crystal & space group & system & functional & remark & result & measured \\
\hline
carbon (C) & - & nanosheet, uniaxially strained in-plane by +1.2%, normal to a shortest lattice vector & PBEsol & - & mean nearest-neighbor separation 1.424 Å; thickness between the outermost atoms 0.000 Å; shortest C–neighbor distance in the first coordination shell 1.424 Å; d$_{max}$ from C to its first coordination shell 1.435 Å; in-plane lateral strain -0.212 % & - \\
ordered Mg$_{0.5}$Zn$_{0.5}$S$_{0.75}$Se$_{0.25}$ & #1 & Cm configuration, 50% heteroatomic pairs & PBE & doubtful: it relaxed to a cell whose proportions differ from the given one's by over 8% & mean atomic volume 22.4 Å³ per atom & - \\
SnSi2O6 & C222 & at 2.5 GPa & rigid-ion Morse (force field) & - & mean atomic volume 16.4 Å³ per atom & - \\
YSc2AlN4 & I4/mmm & - & PET-MAD-S 1.6 (machine-learned potential) & - & E$_f$ -1.81 eV/atom & - \\
YbMn2Sb2 & P-3m1 & - & PBEsol & - & mean atomic volume 23.7 Å³ per atom & volume = 26.35 Å³/atom (diffraction) \\
PtCu5Sn6 & C2/m & +3% biaxial strain in the (001) plane, other dimensions held & PBEsol & - & D(E) averaged from about 0.4 eV below to about 0.4 eV above E$_F$ 0.362 states/eV per atom; strain-induced change in total energy 19.90 meV per atom; half-trace of the in-plane stress tensor (compression negative) 5.575 GPa & - \\
ordered Cd$_{0.5}$Zn$_{0.5}$Te & #156 & (0001)-plane biaxial strain: +1%, cell clamped out of plane & PET-MAD-S 1.6 (machine-learned potential) & - & strain-induced change in total energy 1.775 meV per atom; half-trace of the in-plane stress tensor (compression negative) 0.878 GPa & - \\
ordered GaTeCl$_{0.5}$I$_{0.5}$ & - & nanosheet, biaxial in-plane strain ε = +0.75% & rSCAN & doubtful & ionization potential 6.39 eV & - \\
Fe$_2$Pt$_3$Ni$_3$ & #99 & under biaxial strain of -2% in the (001) plane & EAM (force field) & - & mean atomic volume 12.2 Å³ per atom & - \\
NbMoN$_2$ & #187 & - & PBE & - & D$_{calc}$ 8.521 g/cm3; mean nearest-neighbor separation 2.203 Å; unit-cell parameter a 2.920 Å; unit-cell parameter c 5.722 Å; average distance from the Mo site to its 6 nearest neighbors 2.195 Å & - \\
ordered Na$_{0.5}$Li$_{0.5}$BiHf$_2$O$_6$ & #6 & - & MACE-MPA-0 (machine-learned potential) & without LO-TO splitting & maximum zone-center phonon frequency (no LO-TO splitting) 752 1/cm & - \\
PtNi$_3$Ge$_4$ & #26 & uniaxially strained by +3% along [100] & LDA & - & d$_{max}$ from Ge to its first coordination shell 2.973 Å; average strain perpendicular to the loading direction -1.113 % & - \\
RuPdNi$_2$Ge$_4$ & #6 & - & MACE-MPA-0 (machine-learned potential) & - & lowest zone-center optical phonon frequency (negative if imaginary) 87.35 1/cm & - \\
PtPdNi$_2$Si$_4$ & #6 & - & revPBE & - & calculated band gap E$_g$ 0.00 eV & - \\
ordered ZnS$_{0.5}$Se$_{0.5}$ & #160 & - & Stillinger-Weber (force field) & - & mean atomic volume 21.4 Å³ per atom & - \\
NiPd & #166 & - & PBEsol & - & D(E) averaged from about 0.2 eV below to about 0.2 eV above E$_F$ 1.588 states/eV per atom; avg. Fermi velocity v$_F$ 2.945 10⁵ m/s; spin polarisation in the vicinity of the Fermi level -76.33 %; maximum local spin moment 0.804 μB & - \\